Simulation summary

According to PET-OMat-S (machine-learned potential), the hcp terbium metal(0001) surface [P6_3/mmc, No. 194] (film thickness 5.6 Å) has a surface energy per unit area of 0.78 J/m².
At the PBEsol level, D019 Mg3Al shows an average volume per atom of 20.5 Å³/atom.
According to PET-OMat-S (machine-learned potential), AgLi [R-3m, No. 166] has an average volume per atom of 16.1 Å³/atom. Experimentally, AgLi (Pm-3m) has a volume of 15.90 Å³/atom (diffraction).
At the PBE+D3(BJ) level, silver gallium ditelluride [I-42d, No. 122] shows an average volume per atom of 30.1 Å³/atom. In experiments on AgGaTe2 (I-42d), the volume is 29.51 Å³/atom (diffraction).